Simulation summary

| Crystal | Space group | System | Method | Remark | Result | observed |
|---|---|---|---|---|---|---|
| H2Ra2S | I4/mmm, no. 139 | - | LDA | - | electron effective mass 0.32 m₀ | - |
| MoNb2S8Ta | P-6m2, no. 187 | - | HSEsol | - | calculated band gap 0.0 eV | - |
| Co2Pt | P-3m1 | - | r2SCAN-L | - | atomic volume 13 Å3/atom | - |
| C3Ru2Ta2 | C2/m, no. 12 | - | r2SCAN | - | volumetric mass density 12.06 g/cm3; avg. NN distance rNN 2.089 Å; length of lattice vector a 10.26 Å; b-axis length 3.206 Å; c 5.210 Å; cell angle beta (conventional cell) 105.3 deg | - |
| C6H2B2Cl2O4 | P-1, no. 2 | - | DD-r2SCANH | - | calculated Eg^dir 6.243 eV | - |
| ZrTiO4 (zirconium titanate) | R-3m, no. 166 | - | LDA | - | formation energy from the elements -3.5 eV per atom | ZrTiO4 (orthorhombic alpha-PbO2 type, disordered, Pbcn): formation enthalpy -2015 kJ/mol (powder, 298 K, oxide-melt solution calorimetry with tabulated oxide enthalpies) |
| NbVPt14 | P-1 | - | HSE12s | - | calculated band gap 0.0 eV | - |
| CS14 | R-3m | - | r2SCAN+D3(BJ)-ATM | - | calculated Eg^dir 2.775 eV | - |
| Cd2HgSeTe2 | Imm2 | on the lattice of Pb2HgSeTe2 | PBEsol | doubtful: a control may not isolate what it is meant to, or may not be quite as described | mean density of states in a window of roughly ±0.2 eV centred on EF 0.560 states/eV per atom | - |
| Fe3GeMn2 | P63/mmc, no. 194 | - | LDA | - | mean density of states in a window of roughly ±0.4 eV centred on EF 1.189 states/eV per atom; electron spin polarization in an energy window around EF 20.03 %; maximum site-projected spin moment 3.068 μB | - |
| AlCsF6Hg | P312, no. 149 | - | SCAN0 | - | calculated Eg^dir 6.319 eV | - |
| Al2Ga3InN6 | C222, no. 21 | biaxial ε∥ = -2%, (001) plane | LDA | - | calculated band gap 1.9 eV | - |
| Pt3Zn4 | R-3m | - | SevenNet-l3i5 (machine-learned potential) | - | formation energy from the elements -0.5 eV per atom | - |
| Al4BaO7 | C2/c, no. 15 | uniaxially strained by +2.4% along [001] | HSE06 | - | atomic volume 14 Å3/atom | - |
| YFeIn | C2/m | at 8 GPa | r2SCAN | - | mean density of states in a window of roughly ±0.2 eV centred on EF 0.655 states/eV per atom; electron spin polarization in an energy window around EF -10.99 %; maximum site-projected spin moment 1.471 μB | - |
| rhombohedral bismuth ferrite | R3c, no. 161 | +3.6% shear deformation between [0001] and [11-20] | r2SCAN+rVV10 | - | electron effective mass 3.12 m₀ | - |